First-principles data

Compound, Space group, Case, Theory, Remark, Result, lab value
UGe3, Pm-3m, no spin, r2SCAN, -, volume 18.3 Å^3/atom, UGe3 (Pm-3m): volume = 18.60 Å³/atom (diffraction)
Ag3Al, Pmmn, -, r2SCAN, -, volumetric mass density 8.75 g cm⁻³; energy above the convex hull of competing phases 29 meV/atom; crystal binding energy relative to isolated atoms 3.08 eV per atom; DOS(EF) 0.30 per eV per atom, "Ag3Al (Mn type (cP20), P4332): density = 8.7 g/cm³"
Lu2Sn2O7, Fd-3m, -, r2SCAN, -, calculated direct gap Eg^dir 3.47 eV, -
Sr2HfO4 (strontium hafnium oxide), P42/ncm, -, "r²SCAN for the defects, against the other code's G0W0 band edges", -, p-type limit of EF − EV(G0W0) 1.51 eV; n-type doping limit below the G0W0 CBM 0.19 eV, -
BeSiAs2, Pna21, -, G₀W₀@r²SCAN (with r²SCAN's spin-orbit coupling added), -, calculated smallest direct gap from G0W0 with spin-orbit coupling 1.95 eV; smallest vertical gap minus band gap by single-shot GW including spin-orbit effects 0.24 eV, -
Hf3GaC (hafnium gallium carbide), Cmcm, (010) slab, r2SCAN, -, r2SCAN-calculated fluorine adsorption energy ΔE_F -2.875 eV, -
Ti-V-W compound TiV4W, C2/m, (30-1) slab, r2SCAN, -, E_surf 2.54 J/m2, -
NaGdGeO4, Pnma, -, r²SCAN+rVV10, the magnetic order is undecided, net magnetic moment μ 0.00 μB per atom, "saturation moment per atom = 1.01 μB (polycrystal, in a saturating field, 0.4 K, saturation magnetisation in fields up to 7 T)"
AgAsSe2, R-3m, -, r2SCAN, -, volume 21.4 Å^3/atom, volume = 22.54 Å³/atom (diffraction)
Ag3AsS4, Pmn21, (010) slab, "HSE06, as a correction to r²SCAN+rVV10", -, ionisation potential at the HSE06 level 6.27 eV; electron affinity (EA) from the HSE06 hybrid functional 4.56 eV, -
CuHg2AlTe4 (copper mercury aluminum telluride), Pmn21, -, r²SCAN+rVV10, -, "m*_DOS,e 0.06 mₑ; hole DOS mass 0.93 mₑ; minimum interband spacing to the next-higher band over near-edge electron states 0.38 eV; smallest principal value of the conduction-band effective mass tensor 0.06 mₑ; maximum directional electron effective mass 0.07 mₑ; energy separation between the CBM and the opposite-spin conduction band edge 0.00 eV", -
Ba-Mg-Rh compound BaMg9Rh2, I41/amd, -, "r²SCAN, for its lowest face", -, specific surface energy 0.79 J/m2; electron work function 3.08 eV, -
Sr-Ni-Ga compound Sr3Ni2Ga3, C2/m, -, RPBE, −1.43 eV on another face, adsorption energy of OH calculated with the RPBE functional -1.98 eV, -
chalcopyrite CuGaTe2, I-42d, -, HSE06, -, calculated direct gap Eg^dir 1.37 eV; calculated Eg^SOC 1.12 eV, "band gap = 1.18 eV (chalcopyrite), band gap = 1.24 eV (chalcopyrite)"
Ga4SnSb2Se, I-42m, C replacing Sb (C_{Sb}), a hydrogen-like model (on r²SCAN+rVV10's band mass), a hydrogen-like estimate, defect acceptor level above the valence band edge 0.02 eV; deepest defect level measured from the nearest band edge 0.02 eV, -
Fe-Ni compound Fe4Ni5, P4/mmm, -, r2SCAN, -, incompressibility 200 GPa, -